Computed values

LAK gives BiLi₃Se₃ (space group R3c) (remark: doubtful) a m_h* (harmonic average over directions) of 0.979 m_e.
GGA-PBE predicts that HgZnSTe (space group P3m1) has a mass density of 6.268 g cm⁻³, an average distance from each atom to its closest neighbor of 2.499 Å, a unit-cell edge length a of 4.308 Å, a cell length c of 7.015 Å and a mean Zn-site bond distance (CN = 4) of 2.582 Å.
GW (G0W0 from PBE) gives TiO₂ (space group Fd-3m) ((001) plane strained biaxially by +0.75%) a calculated lowest direct bandgap of 5.646 eV. As measured, unstrained TiO2 (anatase, I41/amd) has a smallest direct gap of 3.98 eV (experiment quoted from earlier work).
LAK gives NbHf₂ZrN₄ (space group Cmmm) a DOS within ~0.2 eV of E_F of 0.353 states/eV per atom.
GGA-PBEsol predicts that Sc2InGa3N6 (space group Pm) (+1.5% biaxial strain in the (010) plane) (remark: doubtful: the gap is so narrow that the bands may be inverted) has a m_h* (harmonic average over directions) of 0.515 m_e.
PBE+D3(BJ) gives Be₄I₅Br₃ (space group P1) (under 1.5 GPa pressure) a CBM effective mass of 0.48 m_e.
MACE-MPA-0 (machine-learned potential) gives AlYSc2O6 (space group P4/mmm) a lowest ω_opt(Γ) (< 0 if imaginary) of -282.9 cm^-1.
GGA-PBE gives Cd₈Co₄Hf (space group I4/mmm) a unit-cell edge length a of 9.374 Å and a cell length c of 5.325 Å.
LDA gives zinc-blende CdTe (space group F-43m) a mean atomic volume of 32.6 Å^3/atom. As measured, it has a volume of 34.01 Å³/atom (diffraction).
GGA-PBEsol predicts that orthorhombic tridymite (SiO₂) (space group C222₁) (remark: without LO-TO splitting) has a highest-frequency Γ mode without LO–TO splitting of 1239 cm^-1. In the lab, SiO2 (P42/mnm) shows a highest zone-centre phonon of 966.2 cm⁻¹ (Raman).
LDA predicts that Pd₂CoRuSi₈ (space group P2/m) has a mean atomic volume of 14.4 Å^3/atom.
GGA-PBEsol predicts that a nanosheet of PbSO₄ has an average distance from each atom to its closest neighbor of 1.647 Å, an out-of-plane distance between the outermost atoms of 2.566 Å, a unit-cell edge length a of 8.755 Å, a cell length b of 10.18 Å and a mean Pb-site bond distance (CN = 3) of 2.478 Å.
optB88-vdW predicts that HfAlLuO₅ (space group Amm2) (under 6 GPa pressure) has a mean atomic volume of 12.9 Å^3/atom.
PET-OMAD-S (machine-learned potential) predicts that GeSi3 (space group R3m) (at 2 GPa) has a mean atomic volume of 20.1 Å^3/atom.
GGA-PBEsol predicts that BaZnAsF (space group P4/nmm) has a calculated electronic band gap of 0.22 eV.
GGA-PBEsol predicts that HfWTi2Si4 (space group Pm) has a heat of formation of -0.64 eV/atom.
PET-OMat-S (machine-learned potential) predicts that Ru₂WNbO₈ (space group P2/m) (remark: doubtful: it relaxed to a cell whose proportions differ from the given one's by over 8%) has a lowest ω_opt(Γ) (< 0 if imaginary) of -87.51 cm^-1.
GGA-PBE predicts that rutile WO₂ (remark: without LO-TO splitting) has a highest-frequency Γ mode without LO–TO splitting of 701 cm^-1.
PBE+D3(BJ) gives CdSn₃O₄ (space group P4mm) a mass density of 6.550 g cm⁻³, an average distance from each atom to its closest neighbor of 2.212 Å, a unit-cell edge length a of 5.419 Å, a cell length c of 4.598 Å and a mean Cd-site bond distance (CN = 4) of 2.290 Å.
GGA-PBEsol predicts that Nb₂SnO₆ (space group R3) (remark: doubtful) has a m_h* (harmonic average over directions) of 3.225 m_e.
BLYP predicts that elpasolite LaLiCs₂Br₆ (space group Fm-3m) has a heat of formation of -2.13 eV/atom.
r²SCAN predicts that MnTi₂Sr₃O₉ (space group P6₃/mmc) has a largest on-site spin moment of 2.800 Bohr magnetons.
MACE-MPA-0 (machine-learned potential) gives SnGe2O6 (space group C2) a mean atomic volume of 15.7 Å^3/atom.
GGA-PBE gives InGaAl3N5 (space group R3m) (+2% biaxial strain in the (0001) plane) a m_h* (harmonic average over directions) of 0.675 m_e, a strain energy per atom of 10.83 meV per atom and an average in-plane stress (tensile positive) of 7.193 GPa.
GGA-PBEsol gives NaCl-type LaSb ((001) plane strained biaxially by +0.5%) a mean atomic volume of 34.6 Å^3/atom. Experiment gives unstrained LaSb (Fm-3m) a volume of 34.17 Å³/atom (diffraction).
GGA-PBE predicts that a nanosheet of Hf₄SSeTe₆ (in the Mo₄SSeTe₆ lattice) has a DOS within ~0.2 eV of E_F of 0.397 states/eV per atom.
GGA-PBEsol gives B2NP (space group Cm) (+0.75% biaxial strain in the (001) plane) a distance from boron to the furthest atom in its first coordination sphere of 1.938 Å and an out-of-plane strain ε_⊥ for the (001) orientation of -0.288 %.
r²SCAN gives ZnMgO₂ (space group R-3m) a mean atomic volume of 9.5 Å^3/atom.
GGA-PBEsol gives Sn₂CdMgO₆ (space group R3) ((10-10) plane strained biaxially by -0.75%) a m_h* (harmonic average over directions) of 2.153 m_e, a strain energy per atom of 1.128 meV per atom and an average in-plane stress (tensile positive) of -1.745 GPa.
PBE+U predicts that NaNiO2 (space group Cmcm) (spins ferromagnetic) has a net magnetization of 0.25 μB per atom.
GGA-PBE gives VMo2N3 (space group P-6m2) a mean atomic volume of 9.8 Å^3/atom.
MACE-MPA-0+D3(BJ) (machine-learned potential) predicts that Al₃GaAs₄ (space group Pm) has a mean atomic volume of 22.9 Å^3/atom.